DFT results

Al4BN6Y [P3m1], at a pressure of 3 GPa by revPBE (remark: doubtful) => direction-averaged hole mass m_h (harmonic mean) 1.051 m_0
wurtzite-derived N2SiZn, under uniaxial strain of -2% in the [001] direction by GLLB-SC => direction-averaged hole mass m_h (harmonic mean) 1.209 m_0
cubic O3SrZr by WC (remark: doubtful) => direction-averaged hole mass m_h (harmonic mean) 1.211 m_0
ZrO2 [Pca21], +2% biaxial strain in the (100) plane, other dimensions held by DFT-LDA => direction-averaged hole mass m_h (harmonic mean) 1.732 m_0
HfSe8Sn2Zr, freestanding sheet by DFT-LDA => direction-averaged hole mass m_h (harmonic mean) 0.257 m_0
Cd4Mg2S3Se3 [P3m1], at a pressure of 6 GPa by r2SCAN meta-GGA => direction-averaged hole mass m_h (harmonic mean) 0.463 m_0
O3W [P2_1/c] by WC (remark: doubtful) => direction-averaged hole mass m_h (harmonic mean) 2.277 m_0
Al4As2PSb [I-4], biaxially strained by +0.8% in the (110) plane by r2SCAN meta-GGA => direction-averaged hole mass m_h (harmonic mean) 0.274 m_0, total energy per atom referenced to zero strain 1.467 meV atom⁻¹, average in-plane stress (tensile positive) 1.228 GPa
AsMg2RbSe [I-4m2] by BLYP (remark: doubtful) => direction-averaged hole mass m_h (harmonic mean) 1.002 m_0
La4O4SSe [P2/m], +3.6% biaxial strain in the (001) plane by RPBE => direction-averaged hole mass m_h (harmonic mean) 1.095 m_0, total energy per atom referenced to zero strain 23.42 meV atom⁻¹, average in-plane stress (tensile positive) 4.751 GPa
Y2TaNbO8 [C2], +1.5% uniaxial strain along [001] by GGA-PBE => direction-averaged hole mass m_h (harmonic mean) 1.760 m_0
BaGeMoO6 [P312] by GGA-PBE (remark: doubtful) => direction-averaged hole mass m_h (harmonic mean) 2.652 m_0
CdO4Sn3 [P4mm] by SCAN => direction-averaged hole mass m_h (harmonic mean) 0.861 m_0
HfO6Pb2Zr [P4/mmm] by GGA-PBE (remark: doubtful) => direction-averaged hole mass m_h (harmonic mean) 0.450 m_0
O4Y2Zn [R3m] by GGA-PBE => direction-averaged hole mass m_h (harmonic mean) 2.507 m_0
AlBNP [P-6m2], on the lattice of GaBNP by rVV10 => direction-averaged hole mass m_h (harmonic mean) 0.253 m_0
CaPbTe2 [P4/mmm] by GLLB-SC => direction-averaged hole mass m_h (harmonic mean) 0.160 m_0
Cl4Li2Mn [Fmmm], biaxially strained by +3% in the (001) plane by GGA-PBE (remark: doubtful) => direction-averaged hole mass m_h (harmonic mean) 2.443 m_0
NbO5Ta [Pmn2_1], biaxially strained by +3% in the (001) plane by GGA-PBEsol => direction-averaged hole mass m_h (harmonic mean) 2.062 m_0, total energy per atom referenced to zero strain 20.70 meV atom⁻¹, average in-plane stress (tensile positive) 7.373 GPa
MgPbSSe [P3m1] by GGA-PBE => direction-averaged hole mass m_h (harmonic mean) 0.625 m_0
InGaAl2O6 [R3], -3.6% biaxial strain in the (0001) plane, other dimensions held by GGA-PBEsol (remark: doubtful) => direction-averaged hole mass m_h (harmonic mean) 2.401 m_0
SnSiC2 [P3m1], P3m1 order with 38% unlike pairs by GGA-PBE => direction-averaged hole mass m_h (harmonic mean) 0.506 m_0
Cs2O12SrV4 [P4/mmm], under uniaxial strain of -1.5% in the [001] direction by r2SCAN meta-GGA => direction-averaged hole mass m_h (harmonic mean) 2.641 m_0, total energy per atom referenced to zero strain 0.960 meV atom⁻¹, σ_uniaxial (tensile > 0) -1.008 GPa
Al2GaIn2P5 [Cm] by mBJ => direction-averaged hole mass m_h (harmonic mean) 0.356 m_0
MgNbO6Ta [P-42_1m] by LAK => direction-averaged hole mass m_h (harmonic mean) 2.013 m_0
HfO6Pb2Sn [R3m], -4.5% [11-20] uniaxial strain, lateral dimensions fixed by GGA-PBE => direction-averaged hole mass m_h (harmonic mean) 0.796 m_0, total energy per atom referenced to zero strain 23.97 meV atom⁻¹, σ_uniaxial (tensile > 0) -11.94 GPa
CdSSeZn [R3m] by vdW-DF-cx => direction-averaged hole mass m_h (harmonic mean) 0.261 m_0
Bi2CaMg2 [P-3m1] by GGA-PBE => direction-averaged hole mass m_h (harmonic mean) 0.084 m_0, isotropic shear modulus μ (Hill approximation) 22.40 GPa, modulus of elasticity (Hill average) 55.47 GPa, c11 67.90 GPa, c12 23.96 GPa; vs experimental value: hole mass = 0.46 m_e (single crystal, density-of-states mass from room-temperature Seebeck and Hall data)
In3Ga2Al3P8 [Cm] by GGA-PBEsol => direction-averaged hole mass m_h (harmonic mean) 0.246 m_0
InAlPAs [Pm], +3% uniaxial strain along [010], other dimensions held by r2SCAN meta-GGA => direction-averaged hole mass m_h (harmonic mean) 0.242 m_0, total energy per atom referenced to zero strain 8.474 meV atom⁻¹, σ_uniaxial (tensile > 0) 3.674 GPa
Cd5S4Se [R3m], at a pressure of 2 GPa by vdW-DF-C09 => direction-averaged hole mass m_h (harmonic mean) 0.330 m_0
GeO4Sn3 [Cm] by r2SCAN meta-GGA => direction-averaged hole mass m_h (harmonic mean) 0.940 m_0